Simulation summary

Task: estimate the GGA-PBEsol result for trigonal PdNa2C2 (P-3m1, trigonal).
Answer: cell length a 4.459 angstrom, lattice parameter c 5.211 angstrom, D_calc 3.265 g/cm^3, mean nearest-neighbour distance 1.952 angstrom, smallest first-neighbour distance of carbon 1.269 angstrom and longest C–neighbour distance in the first coordination sphere 1.269 angstrom
When PdNa2C2 (P-3m1) is measured, a = 4.464 Å (powder diffraction).

Q: What does GGA-PBE give for LiBeAs (P4/nmm) (+1.5% biaxial strain in the (110) plane)?
A: The cell length a is 3.750 angstrom, the lattice parameter c is 6.292 angstrom, the D_calc is 3.413 g/cm^3, the mean nearest-neighbour distance is 2.463 angstrom, the smallest first-neighbour distance of lithium is 2.710 angstrom and the longest Li–neighbour distance in the first coordination sphere is 2.878 angstrom.
In experiments on unstrained LiBeAs (P4/nmm), a = 3.749, c = 6.219 Å (X-ray diffraction). In experiments on unstrained LiBeAs (ZrSiS type, P4/nmm), the density is 3.41 g/cm³ (single crystal).

Q: What does GGA-PBEsol give for tetragonal TaGe2 (I4/mmm, tetragonal) (at 9 GPa)?
A: The cell length a is 2.759 angstrom, the lattice parameter c is 12.85 angstrom, the D_calc is 11.08 g/cm^3, the mean nearest-neighbour distance is 2.759 angstrom and the average Ge-site bond length (12 nearest neighbors) is 2.879 angstrom.
In the lab, TaGe2 (CrSi2 type, P6222) at ambient pressure shows a density of 11.392 g/cm³ (X-ray density).

Q: What does GGA-PBE give for tetragonal NbTiSr2O6 (P4/mmm, tetragonal) (+3% biaxial strain in the (001) plane)?
A: The cell length a is 4.127 angstrom, the lattice parameter c is 7.883 angstrom, the D_calc is 5.095 g/cm^3, the mean nearest-neighbour distance is 2.167 angstrom, the smallest first-neighbour distance of niobium is 1.980 angstrom and the longest Nb–neighbour distance in the first coordination sphere is 2.064 angstrom.

Task: estimate the GGA-PBEsol result for Sn (P63/mmc) (+1.6% biaxial strain in the (11-20) plane).
Answer: cell length a 4.663 angstrom, lattice parameter c 15.34 angstrom, D_calc 5.535 g/cm^3, mean nearest-neighbour distance 2.842 angstrom, smallest first-neighbour distance of tin 2.842 angstrom and longest Sn–neighbour distance in the first coordination sphere 2.875 angstrom
In the lab, unstrained Sn (phase not stated) shows a density of 7.3 g/cm³ (293 K, higher of two allotrope values).

Task: estimate the GGA-PBEsol result for tetragonal NbScCa2O6 (P4/mmm, tetragonal) (at 4.5 GPa).
Answer: cell length a 3.952 angstrom, lattice parameter c 7.952 angstrom, D_calc 4.198 g/cm^3, mean nearest-neighbour distance 2.083 angstrom, smallest first-neighbour distance of scandium 1.976 angstrom and longest Sc–neighbour distance in the first coordination sphere 2.052 angstrom

Q: What does r²SCAN give for YNbCoAu (Amm2) (at 6 GPa)?
A: The cell length a is 4.056 angstrom, the b is 3.295 angstrom, the lattice parameter c is 10.72 angstrom, the D_calc is 10.14 g/cm^3, the mean nearest-neighbour distance is 2.630 angstrom and the smallest first-neighbour distance of cobalt is 2.578 angstrom.

Task: estimate the GGA-PBEsol result for tetragonal TaYO4 (P-4m2, tetragonal).
Answer: cell length a 3.555 angstrom, lattice parameter c 5.320 angstrom, D_calc 8.247 g/cm^3 and mean nearest-neighbour distance 2.097 angstrom
Experiment gives TaYO4 (phase not stated) a density of 7.5 g/cm³ (Nb-activated phosphor).

Task: estimate the PBE+D3(BJ) result for trigonal W4S5Se3 (P3m1, trigonal) (-0.5% biaxial strain in the (0001) plane).
Answer: cell length a 3.181 angstrom, lattice parameter c 24.79 angstrom, D_calc 8.660 g/cm^3, mean nearest-neighbour distance 2.447 angstrom, smallest first-neighbour distance of selenium 2.517 angstrom and longest Se–neighbour distance in the first coordination sphere 2.524 angstrom

Task: estimate the GGA-PBE result for cubic Al3Rh (Pm-3m, cubic).
Answer: cell length a 3.874 angstrom, D_calc 5.250 g/cm^3 and mean nearest-neighbour distance 2.739 angstrom

Task: estimate the r²SCAN result for Ta2VC3 (I4/mmm) (+1.5% biaxial strain in the (001) plane).
Answer: cell length a 3.145 angstrom, lattice parameter c 13.14 angstrom, D_calc 11.47 g/cm^3, mean nearest-neighbour distance 2.135 angstrom, smallest first-neighbour distance of carbon 2.109 angstrom and longest C–neighbour distance in the first coordination sphere 2.300 angstrom

Task: estimate the GGA-PBEsol result for monoclinic PdP2 (C2/c, monoclinic).
Answer: cell length a 6.777 angstrom, b 5.846 angstrom, lattice parameter c 5.855 angstrom, D_calc 5.685 g/cm^3, mean nearest-neighbour distance 2.250 angstrom and ∠(a, c) of the conventional cell 122.0 degrees
In experiments on it, the density is 5.631 g/cm³ (NiP2 type, calculated from the unit cell).